Simulation summary

DFT (PBEsol) predicts that zinc-blende GaAs (F-43m) has a shear modulus (Hill average) of 42.95 GPa, a Young's modulus (Hill average) of 106.8 GPa, an elastic constant C11 of 109.1 GPa, an elastic constant C12 of 49.46 GPa, an elastic constant C44 of 54.83 GPa and a Poisson's ratio (Hill average) of 0.243. Measurements on it find a shear modulus of 47 GPa (polycrystal, 298 K), a Young's modulus of 116 GPa, a C11 of 118.8 GPa (single crystal, 300 K), a C12 of 54 GPa (cubic, single crystal, 298 K, adiabatic), a C44 of 59.6 GPa (zincblende) and a Poisson's ratio of 0.29 (sphalerite).